DFT (PBEsol) gives the Zr-Ta-Al compound Zr$_4$TaAl (Amm2) a formation energy of -0.11 eV/atom.
evGW0@r2SCAN gives ordered CdS$_{0.25}$Se$_{0.75}$ (Pm) (+0.8% biaxial strain in the (001) plane) a calculated smallest direct gap of 1.448 eV.
PBEsol+SOC predicts that NdCuP2 (I-4m2) has a calculated band gap of 0.00 eV.
DFT (r2SCAN) gives the Ti-Mo compound TiMo$_3$ (P4/mmm) (remark: without LO-TO splitting) a highest zone-center phonon of 308 cm-1.
hybrid DFT (HSE06) gives FeB-type ZrSi (remark: doubtful: it includes the strain energy of another functional's geometry) an energy relative to the Cmcm structure of -3.68 meV/atom.
DFT (PBEsol) gives strontium cadmium bismuth fluoride (SrCdBiF) (P4/nmm) a lowest optical phonon at the zone centre (negative if imaginary) of 38.06 cm⁻¹.
DFT (PBEsol) predicts that Cu2InBTeSe3 (P1) has a longitudinal speed of sound in a polycrystal of 4.312 km/s, a transverse speed of sound in a polycrystal of 2.224 km/s and an elastic Debye temperature of 267.3 K.
DFT (PBEsol) predicts that In$_2$B$_3$As$_2$Sb$_3$ (R3m) has a density of states within about 0.2 eV of the Fermi level of 0.197 states/eV per atom.
DFT (r2SCAN) gives the Re-Rh compound ReRh$_2$ (Cmcm) (at 2.5 GPa) a density of states within about 0.2 eV of the Fermi level of 0.596 states/eV per atom.
DFT (r2SCAN) predicts that the Nb-Cu compound NbCu$_3$ (I4/mmm) has an elastic Debye temperature of 347.9 K.
DFT (PBEsol) predicts that Ta4Nb3 (P6/mmm) (-3.6% biaxial strain in the (0001) plane) (remark: without LO-TO splitting) has a highest zone-center phonon of 375 cm-1.
DFT (r2SCAN) predicts that zirconium tungsten carbide (Zr$_5$WC$_3$) (P3m1) has a density of 7.619 g/cm³, a mean distance to the nearest neighbour of 2.262 Å, a lattice constant a of 3.267 Å, a lattice constant c of 15.94 Å and a mean distance from the Zr site to its 3 nearest neighbours of 2.293 Å.
PET-OMAD-S (machine-learned potential) gives Zn$_3$STe$_2$ (Cc) an elastic Debye temperature of 254.0 K.
DFT (PBEsol) gives calcium molybdenum oxide (Ca$_2$MoO$_5$) (C2) a lowest optical phonon at the zone centre (negative if imaginary) of 160.7 cm⁻¹, a mean electronic relative permittivity of 3.844 and a long-wavelength refractive index (mean over directions) of 1.961.
DFT (r2SCAN) gives barium titanium sulfide (BaTiS$_3$) (P4mm) a formation energy of -1.92 eV/atom.
DFT (r2SCAN) predicts that iron boride (FeB) (P-6m2) (+0.75% biaxial strain in the (11-20) plane) has a volume of 8.1 Å³/atom. In experiments on unstrained FeB (Pnma), the volume is 8.23 Å³/atom (300 K, diffraction).